{"formula": "hexagonal Ti3Co3Ge2Si", "sg": "#174", "case": "biaxially strained by +1.5% in the (10-10) plane", "xc": "DFT-PBEsol", "volume [Å3/atom]": 13.3}
{"formula": "CaF2-type cobalt disilicide", "xc": "DFT-PBE", "mean density of states in a window of roughly ±0.2 eV centred on EF [states/eV per atom]": 0.356, "Fermi-surface average of vF [10⁵ m/s]": 7.241, "E − E(Cmce) [meV/atom]": -16.25}
{"formula": "L11 PtCu", "case": "P = 6 GPa", "xc": "DFT-PBEsol", "volume [Å3/atom]": 13.1}
{"formula": "NaCl-type magnesium telluride", "xc": "DFT-PBEsol", "volume [Å3/atom]": 25.8, "lab value": "MgTe (P63mc): volume = 32.42 Å³/atom (diffraction)"}
{"formula": "ScNiP", "sg": "F-43m", "xc": "DFT-HSE06", "computed bandgap energy [eV]": 0.89}
{"formula": "rhombohedral cadmium gallium oxide (CdGa2O4)", "sg": "#160", "xc": "MACE-MPA-0 (machine-learned potential)", "remark": "doubtful: the cell is unstable against strain in DFT", "K0 [GPa]": 118}
{"formula": "W2Se3S", "case": "sheet, under an in-plane biaxial strain of +2%", "xc": "GFN1-xTB (tight binding)", "electron band mass [m₀]": 0.41}
{"formula": "CdBrI", "case": "sheet", "xc": "DFT-r2SCAN", "remark": "doubtful", "CBM depth below vacuum [eV]": 3.74}
{"formula": "trigonal lanthanum scandium oxide (LaScO3)", "sg": "#156", "xc": "SevenNet-l3i5 (machine-learned potential)", "volume [Å3/atom]": 14.2, "lab value": "LaScO3 (Pnma): volume = 13.31 Å³/atom (diffraction)"}
{"formula": "cubic Na3BiSe3", "sg": "#198", "case": "P = 1 GPa", "xc": "PET-OMat-S+D3(BJ) (machine-learned potential)", "volume [Å3/atom]": 23.3}
{"formula": "trigonal bismuth trioxide (Bi2O3)", "sg": "#164", "case": "P = 3 GPa", "xc": "DFT-PBE", "lattice parameter a [Å]": 3.862, "c-axis lattice parameter [Å]": 5.954, "ρ_calc [g/cm^3]": 10.06, "average nearest-neighbor distance ⟨dNN⟩ [Å]": 2.385, "lab value": "Bi2O3 (α (bismite), P21/c) at ambient pressure: density = 9.371 g/cm³ (298 K, X-ray density)"}
{"formula": "CrGeTe3", "case": "sheet, on the lattice of CrSiTe3", "xc": "DFT (LDA)", "net magnetization [μ_B/atom]": 0.60}
{"formula": "InGaP2", "sg": "Pmn21", "case": "+1.5% shear strain between [001] and [100]", "xc": "GFN1-xTB (tight binding)", "strain energy Es [meV/atom]": 0.468, "stress in shear [GPa]": 0.402}
{"formula": "rhombohedral Co3PdSi4", "sg": "#146", "xc": "DFT-r2SCAN", "formation energy per atom [eV/atom]": -0.39}
{"formula": "Chevrel-phase LiMo6Se8", "sg": "#148", "case": "uniaxial [1-100] strain of +3%, laterally clamped", "xc": "DFT-PBEsol", "computed bandgap energy [eV]": 0.00, "lab value": "unstrained LiMo6Se8 (R-3): band gap = 0 eV (a metal, no gap)"}
{"formula": "CdGeSe2", "case": "sheet", "xc": "DFT-PBEsol", "remark": "doubtful", "CBM depth below vacuum [eV]": 5.62}